First-principles data

compound; symmetry; functional; result; expt.
YMgBiSb; P4/nmm; PET-OMat-S (machine-learned potential); "shear modulus (Hill average) 22.29 GPa; Young's modulus (Hill average) 57.44 GPa; elastic constant C11 74.03 GPa; elastic constant C12 43.96 GPa; elastic constant C13 26.01 GPa; elastic constant C33 70.42 GPa"; -
HfZr₂N₃; #164; PET-OMat-S (machine-learned potential); "shear modulus (Hill average) 131.8 GPa; Young's modulus (Hill average) 334.2 GPa; elastic constant C11 407.4 GPa; elastic constant C12 143.9 GPa; elastic constant C13 172.0 GPa; elastic constant C33 372.3 GPa"; -
rock-salt SnTe; Fm-3m; SevenNet-l3i5 (machine-learned potential); "shear modulus (Hill average) 22.17 GPa; Young's modulus (Hill average) 55.91 GPa; elastic constant C11 107.2 GPa; elastic constant C12 4.92 GPa; elastic constant C44 11.67 GPa; Poisson's ratio (Hill average) 0.261"; shear modulus = 20.8 GPa (isotropic average of measured elastic constants), Young's modulus = 51.2 GPa (ultrasonic pulse echo), C11 = 112.5 GPa (298 K), C12 = 2.1 GPa (cubic, 293 K), C44 = 9.7 GPa (single crystal), Poisson's ratio = 0.3 (ultrasonic pulse echo)
cubic cesium cadmium trichloride; -; PET-OMat-S (machine-learned potential); "shear modulus (Hill average) 14.25 GPa; Young's modulus (Hill average) 36.74 GPa; elastic constant C11 52.18 GPa; elastic constant C12 17.35 GPa; elastic constant C44 12.46 GPa; Poisson's ratio (Hill average) 0.289"; -
rock salt silver monochloride; -; MS2; "shear modulus (Hill average) 6.81 GPa; Young's modulus (Hill average) 19.53 GPa; elastic constant C11 67.96 GPa; elastic constant C12 40.61 GPa; elastic constant C44 4.09 GPa"; shear modulus = 8.1 GPa (rock salt, 300 K, Hill average of single-crystal constants, ultrasonic pulse), Young's modulus = 20 GPa, C11 = 60.1 GPa (single crystal, 293 K, ultrasonic), C12 = 36.2 GPa (NaCl type, single crystal, 298 K), C44 = 6.16 GPa (rock-salt, single crystal, 300 K)
In₃PAs₂; #156; GFN1-xTB (tight binding); "shear modulus (Hill average) 15.93 GPa; Young's modulus (Hill average) 43.75 GPa; elastic constant C11 81.61 GPa; elastic constant C12 48.22 GPa; elastic constant C13 41.68 GPa; elastic constant C33 91.19 GPa"; -
zinc-blende CdSe; F-43m; r2SCAN; "shear modulus (Hill average) 15.10 GPa; Young's modulus (Hill average) 41.29 GPa; elastic constant C11 63.17 GPa; elastic constant C12 46.32 GPa; elastic constant C44 22.30 GPa"; "CdSe (F-43m): Young's modulus = 53 GPa (film, on GaSb (211)B substrate, nanoindentation); CdSe (P63mc): shear modulus = 15.3 GPa"
gallium monophosphide; -; PBE; "shear modulus (Hill average) 49.12 GPa; Young's modulus (Hill average) 120.3 GPa; elastic constant C11 119.0 GPa; elastic constant C12 49.53 GPa; elastic constant C44 61.93 GPa"; shear modulus = 56.5 GPa, Young's modulus = 140 GPa, C11 = 141.2 GPa (single crystal, 300 K), C12 = 62.5 GPa (cubic, single crystal), C44 = 70.33 GPa (single crystal, 300 K)